[hybrid DFT (HSE06)] rhombohedral NiB4 (space group R-3m, No. 166), under biaxial strain of -1% in the (0001) plane (remark: without LO-TO splitting): top zone-centre optical mode = 988 1/cm
[DFT (PBEsol)] trigonal Ag2AsGaO4 (space group P-3m1, No. 164) (remark: without LO-TO splitting): top zone-centre optical mode = 651 1/cm
[DFT (r2SCAN)] hexagonal gallium phosphide (remark: without LO-TO splitting): top zone-centre optical mode = 375 1/cm [measured: GaP (F-43m): highest zone-centre phonon = 366 cm⁻¹ (300 K, infrared reflectivity)]
[PET-OMAD-S (machine-learned potential)] half-Heusler LiCdP (remark: without LO-TO splitting): top zone-centre optical mode = 289 1/cm
[MACE-MPA-0 (machine-learned potential)] tetragonal BeZnSnSiAs4 (space group I-4, No. 82) (remark: without LO-TO splitting): top zone-centre optical mode = 460 1/cm
[DFT (r2SCAN)] HgHfBr6 (space group R-3), on the lattice of HgHfCl6 (remark: without LO-TO splitting): top zone-centre optical mode = 233 1/cm
[DFT (PBEsol)] monoclinic ZrTaTiSi6 (space group P2, No. 3) (remark: without LO-TO splitting): top zone-centre optical mode = 395 1/cm
[DFT (r2SCAN)] monoclinic Rb2BaThTe4 (space group P2/m, No. 10) (remark: without LO-TO splitting): top zone-centre optical mode = 133 1/cm
[MACE-MPA-0 (machine-learned potential)] TaVRu2 (space group P4/mmm), on the lattice of ZrVRu2 (remark: without LO-TO splitting): top zone-centre optical mode = 177 1/cm
[DFT (r2SCAN)] monoclinic Ba2SnPbO6 (space group C2/m, No. 12), +2% axial strain along [100] at fixed cross-section (remark: without LO-TO splitting): top zone-centre optical mode = 667 1/cm
[DFT (PBEsol)] orthorhombic ordered In0.75Al0.25Sb0.25As0.75 (space group Pmm2, No. 25), lattice parameters set to In3AlSbP3 values (remark: without LO-TO splitting): top zone-centre optical mode = 366 1/cm
[PET-OMat-S (machine-learned potential)] monoclinic Zn6S5Te (space group Cm, No. 8), +2% axial strain along [010] at fixed cross-section (remark: without LO-TO splitting): top zone-centre optical mode = 313 1/cm
[DFT (r2SCAN)] monoclinic Ba2AgAuSb2 (space group Pc, No. 7), +1% uniaxial deformation along [100] (remark: without LO-TO splitting): top zone-centre optical mode = 157 1/cm
[vdW-DF] WV2S6 (space group R-3) (remark: without LO-TO splitting): top zone-centre optical mode = 393 1/cm
[N12] FrCs3Cl4 (space group Cmmm) (remark: without LO-TO splitting): top zone-centre optical mode = 141 1/cm
[DFT (r2SCAN)] ZrTiO4 (space group Pmc21) (remark: without LO-TO splitting): top zone-centre optical mode = 979 1/cm [measured: ZrTiO4 (alloy, Pbcn): highest zone-centre phonon = 799 cm⁻¹ (Raman spectroscopy)]